Computed values

In$_6$Pd$_2$Rh (P-3m1), (0001)-oriented surface, 10.8 Å thick layer by MS1 -> work function 3.91 eV
InPt$_2$Ti$_2$ (P4/mbm) by OFR2 -> density of states within about 0.2 eV of the Fermi level 0.612 states/eV per atom
Ga$_2$NiY (Cmcm), (001)-oriented surface, 6.6 Å thick layer by DFT (PBEsol) -> work function 4.04 eV
C$_3$NbTaTi$_2$ (R3m), (11-20)-oriented surface, 6.2 Å thick layer by DFT (PBEsol) -> surface energy 3.51 J/m²
PdAu2Sn2Sb2 (C2/m), (110) surface, 11.9 Å film by r2SCAN meta-GGA -> calculated band gap 0.00 eV
BeHgS$_2$ (R3m), (11-20)-oriented surface, 5.6 Å thick layer by DFT-LDA (remark: doubtful: it includes the strain energy of another functional's geometry) -> surface energy 0.51 J/m²
In3AlN3P (Cm) by r2SCAN meta-GGA -> lattice constant a 7.290 Å, lattice constant b 7.158 Å, lattice constant c 6.063 Å, density 5.688 g/cm³, mean distance to the nearest neighbour 2.062 Å, β of the conventional cell 124.9 °
3R-CCl$_2$Lu$_2$, 2D form, layer count 2 by HSE06+D3 -> electron affinity 4.45 eV
Al$_3$Co (P6$_3$/mmc), (0001)-oriented surface, 15.0 Å thick layer by DFT (PBEsol) -> work function 3.72 eV
CaSn2Br6 (C2/m), sheet, 3 layers by r2SCAN-L -> mean electron effective mass 0.47 electron masses
Y4BiTe3 (I4/mmm) by HSE06 hybrid DFT -> calculated band gap 0.00 eV
La$_4$ScY$_4$ (I4/mmm), (001)-oriented surface, 10.1 Å thick layer by r2SCAN+SOC -> density of states within about 0.2 eV of the Fermi level 1.711 states/eV per atom
CaNi$_4$Sb$_2$ (P4$_2$/mnm), (001)-oriented surface, 9.8 Å thick layer by r2SCAN meta-GGA -> mean distance to the nearest neighbour 2.529 Å, distance between the film's outermost nuclei 8.294 Å, shortest distance between two atoms 2.417 Å
ordered In$_{0.5}$Ga$_{0.5}$S$_{0.5}$Se$_{0.5}$ (Pmn2$_1$), neutral Ga$_{\mathrm{In}}$, calculated in a cell of 32 atoms by HSE06 hybrid DFT -> calculated widest gap near the Fermi level 1.909 eV, calculated gap between filled and empty levels 1.909 eV
ordered Ga$_{0.6}$Al$_{0.4}$P$_{0.8}$Sb$_{0.2}$ (Imm2), neutral Ga$_{\mathrm{Al}}$ (next to 2 P and 2 Sb), 50-atom supercell, elemental reference states by PET-MAD-S 1.6 (machine-learned potential) -> formation energy 0.21 eV
CuNi$_3$Pt$_2$ (P4/mmm) by DFT (PBEsol) -> bulk modulus 230 GPa
HRhS2, As substituting for S (4-fold site) in a sheet, 1 in 16 by vdW-DF3-opt2 (remark: doubtful) -> work function 5.55 eV
K2PdF4 (P4/mmm) by DFT (PBEsol) (remark: doubtful) -> calculated widest gap near the Fermi level 1.777 eV
K$_2$LaN$_4$Re (I-4), (100)-oriented surface, 15.2 Å thick layer by DFT-LDA (remark: doubtful: it includes the strain energy of another functional's geometry) -> surface energy 0.23 J/m²
CoPt (P-3m1) by HSE06 hybrid DFT (remark: doubtful: it includes the strain energy of another functional's geometry) -> formation energy -0.26 eV per atom [lab value: CoPt (P4/mmm): formation enthalpy -25 kJ/mol (thermochemical compilation)]
Ta4NbTe4 (I4/m) by HSE06 hybrid DFT -> volume 21.3 Å³ per atom
CaIrGaAl (R3m), (11-20) surface, 8.5 Å film by DFT (PBEsol) -> work function 4.09 eV
ThTlAuSe3 (Cmcm) by TM -> median energy of the optical transitions 3.991 eV
PdSc$_2$Zn$_6$ (C2/m), (100)-oriented surface, 9.0 Å thick layer by HSE06 hybrid DFT -> work function 3.63 eV
AlB$_5$N$_6$ (C2), Ga$_{\mathrm{B}}$ (site 2 of 3), site fraction 1/20 by DFT (PBEsol) (remark: doubtful: the cell isn't fully relaxed) -> calculated widest gap near the Fermi level 3.328 eV, calculated gap between filled and empty levels 3.328 eV
2H-tungsten ditelluride, Ge$_{\mathrm{W}}$, site fraction 1/8 by r2SCAN+rVV10 -> lattice constant a 3.586 Å, lattice constant c 14.22 Å, mean distance from the doped site to its 6 nearest neighbours 2.843 Å, change in volume per atom 2.820 %
AgCs$_2$I$_6$La, thin (10-10)-oriented layer, t ≈ 7 Å, outermost I atoms replaced with Br by SG4 -> ionization potential 4.98 eV
BiSbSc$_2$Ti$_2$ (I4mm), neutral Sc$_{\mathrm{Bi}}$, calculated in a cell of 30 atoms by HSE06 hybrid DFT -> density of states within about 0.4 eV of the Fermi level 0.833 states/eV per atom
AlCo$_2$Zr$_2$ (P4/mbm) by r2SCAN meta-GGA -> calculated band gap 0.00 eV
Mo$_2$NbReTe$_8$ (Pmm2), Se$_{\mathrm{Te}}$ (site 4 of 4), site fraction 1/32 by r2SCAN+rVV10 -> substitution energy -0.57 eV
FeO$_4$V$_2$ (Fd-3m), Ti$_{\mathrm{V}}$, site fraction 1/8 by BEEF-vdW -> density of states within about 0.4 eV of the Fermi level 0.711 states/eV per atom, spin polarisation near the Fermi level -91.30 %, net spin moment of the cell 1.007 μB, largest spin moment on one atom 3.376 μB
MoO$_{12}$Y$_6$ (R-3), P$_{\mathrm{O}}$ (next to 4 Y), site fraction 1/36 by r2SCAN+D3(BJ)-ATM (remark: doubtful: it includes the strain energy of another functional's geometry) -> substitution energy 7.92 eV